DFT results

Crystal & Space group & Method & Calculated band gap [eV] & experiment \\
\hline
FeH8Mg2Ra & P-3m1 & HSE06 & 3.42 & - \\
SrZnF4 & I41/a & HSE06 & 7.61 & - \\
LiLuO8W2 & P2/c & r²SCANh & 4.92 & - \\
LuO2Tl & R-3m & G0W0 with spin-orbit coupling & 1.82 & - \\
TlBiCdF6 & P-6 & HSE06 & 4.00 & - \\
SbSnTa6 & Pm-3 & PBE & 0.00 & - \\
Ac3Ge4Pt4 & Immm & r2SCAN & 0.00 & - \\
FH2Lu3O3 & Imm2 & HSE06 & 5.27 & - \\
Re3S3I2Cl & P-1 & PBE & 1.37 & - \\
Ge2LaRh2 & I4/mmm & PBE & 0.00 & - \\
ilmenite-type Cl3MgNa & - & HSE06 & 6.87 & - \\
HgKSb & P63/mmc & r²SCAN+rVV10 & 0.00 & band gap 0.2 eV (roughly, an indirect gap, at 10 K, by angle-resolved photoemission, on a single crystal) \\